Calculations on zirconium titanate in Pc with r²SCAN (remark: without LO-TO splitting) yield an ω_max(Γ) of 781 cm^-1. When ZrTiO4 (alloy, Pbcn) is measured, the highest zone-centre phonon is 799 cm⁻¹ (Raman spectroscopy).
With GGA-PBEsol, we obtain for Cs2FCl in R-3m (remark: without LO-TO splitting) an ω_max(Γ) of 175 cm^-1.
Calculations on Zn3Pd2Sc in P6/mmm with GGA-PBEsol (remark: without LO-TO splitting) yield an ω_max(Γ) of 293 cm^-1.
Calculations on Sn2Cu2Sr in C2/m with PET-MAD-S 1.6 (machine-learned potential) (remark: without LO-TO splitting) yield an ω_max(Γ) of 205 cm^-1.
Calculations on CaWO4 in I41/a (+2.25% shear strain between [110] and [001]) with r²SCAN (remark: without LO-TO splitting) yield an ω_max(Γ) of 925 cm^-1. Measurements on unstrained CaWO4 (scheelite, I41/a) find a highest zone-centre phonon of 912 cm⁻¹ (single crystal, Raman, Ag mode).
Calculations on SnNi2Zr2 in Cmmm (+1.5% (010) biaxial strain, out-of-plane dimension fixed) with GGA-PBEsol (remark: without LO-TO splitting) yield an ω_max(Γ) of 246 cm^-1.
Calculations on ZnSrP in C2/m (cell parameters taken from CaZnP) with HSE06 (remark: without LO-TO splitting) yield an ω_max(Γ) of 314 cm^-1.
With r²SCAN, we obtain for AcLaLi4K2As4 in C2/m (+1% (001) biaxial strain, out-of-plane dimension fixed) (remark: without LO-TO splitting) an ω_max(Γ) of 379 cm^-1.
With HSE06, we obtain for ScRhAu2 in P4/mmm (+3% uniaxial strain along [110]) (remark: without LO-TO splitting) an ω_max(Γ) of 223 cm^-1.
With PET-OMAD-S (machine-learned potential), we obtain for GaAlAsBi in Pmc21 (remark: without LO-TO splitting) an ω_max(Γ) of 332 cm^-1.
With GGA-PBEsol, we obtain for Mo3Nb in P42/mmc (remark: without LO-TO splitting) an ω_max(Γ) of 290 cm^-1.
With PET-OMat-S (machine-learned potential), we obtain for Hf2Si3C5 in Imm2 (remark: without LO-TO splitting) an ω_max(Γ) of 894 cm^-1.
Calculations on BeHgZn2S4 in I-42m with r²SCAN (remark: without LO-TO splitting) yield an ω_max(Γ) of 531 cm^-1.
With GGA-PBEsol, we obtain for In2Pd2Sc in P-3m1 (remark: without LO-TO splitting) an ω_max(Γ) of 222 cm^-1.
Calculations on Co3TaTi4 in P4/mmm (under uniaxial strain of +1.6% in the [110] direction, other dimensions fixed) with EAM (force field) (remark: without LO-TO splitting) yield an ω_max(Γ) of 266 cm^-1.
With r²SCAN+D3(BJ), we obtain for Y4Sb2S3 in P-3m1 (cell parameters taken from Bi4Sb2S3) (remark: without LO-TO splitting) an ω_max(Γ) of 254 cm^-1.